DFT results

Calculations on Hf4In2C3 [P-3m1] with r2SCAN yield a formation enthalpy of -0.82 eV/atom. With HSE06, we obtain for gamma-Si3N4 [Fd-3m] a formation enthalpy of -1.05 eV/atom. Experiment gives it a formation enthalpy of -776 kJ/mol (powder, oxide melt drop solution calorimetry). With r2SCAN, we obtain for Mg$_{3}$BeTe$_{4}$ [No. 121] a formation enthalpy of -0.88 eV/atom. With HSE06, we obtain for BeGeO3 [R-3c] a formation enthalpy of -2.03 eV/atom. Calculations on Ce$_{8}$ON$_{7}$ [No. 225] (NSP calculation) with r2SCAN yield a formation enthalpy of -1.87 eV/atom. With r2SCAN+rVV10, we obtain for CsThAgPo$_{3}$ [No. 63] a formation enthalpy of -0.96 eV/atom. With r2SCAN+rVV10, we obtain for NiAuBe [P4mm] a formation enthalpy of -0.19 eV/atom. Calculations on Sr$_{5}$O$_{4}$ [No. 166] with r2SCAN+rVV10 yield a formation enthalpy of -2.63 eV/atom. Calculations on FeNi$_{24}$Ga$_{4}$Si$_{3}$ [No. 221] with r2SCAN yield a formation enthalpy of -0.31 eV/atom. With r2SCAN, we obtain for Sr4Hf5N9 [P21/m] a formation enthalpy of -1.62 eV/atom. Calculations on NiGe$_{2}$ (nickel digermanide) [No. 225] with r2SCAN yield a formation enthalpy of -0.12 eV/atom. With r2SCAN, we obtain for Ca3Ga2V3O12 [Ia-3d] a formation enthalpy of -2.76 eV/atom. With r2SCAN+rVV10, we obtain for LiAcMo$_{6}$Se$_{6}$S$_{2}$ [No. 1] a formation enthalpy of -1.00 eV/atom. With r2SCAN+rVV10, we obtain for CsSnTe$_{2}$ [No. 140] a formation enthalpy of -0.69 eV/atom. Calculations on CuReO4 [I-4] with r2SCAN+U+rVV10 yield a formation enthalpy of -1.43 eV/atom. Calculations on SrIn$_{2}$SiSeS$_{5}$ [No. 144] with HSE06+D3 yield a formation enthalpy of -1.04 eV/atom.